DFT results

1. Ti4NbCN4 (I4/mmm), (110) surface, 8.5 Å film: HISS (remark: doubtful: it includes the strain energy of another functional's geometry) surface formation energy 1.49 J m-2
2. TlCrF₆ (R3̄): PBEsol largest atomic spin magnetic moment 2.631 μB
3. MgAu₂Bi (P4/mmm), (110) surface plane, thickness t = 9.7 Å: PBEsol+D3 work function φ 4.22 eV
4. SbTe (P3̄m1): r2SCAN+D3(BJ) a-axis length 4.294 Å, cell parameter along the c axis 24.26 Å; vs experimental value: a = 4.26, c = 23.9 Å (BiSe type)
5. Ti₄Zr₂CoRh₅ (I4/mmm): r²SCAN (remark: doubtful: it includes the strain energy of another functional's geometry) E_form -0.76 eV/atom
6. NaAuI₄O₁₂ (P1): r²SCAN calculated largest spacing between adjacent energy levels near the Fermi level 2.572 eV, calculated energy separation between the highest filled and lowest empty states 2.572 eV; vs experimental value: band gap = 2.6 eV
7. MnFe₃Se₄ (P4̄2m), indium replacing manganese (InMn), 1 out of 4: HSE06 total spin magnetic moment of the cell 2 μB, largest atomic spin magnetic moment 3.810 μB
8. Rh₂ZnB (P2₁/m), neutral zinc vacancy (VZn), cell size N_atoms = 32: HSE06 density of electronic states g(E) within roughly 0.4 eV on either side of the Fermi level 0.284 states/eV per atom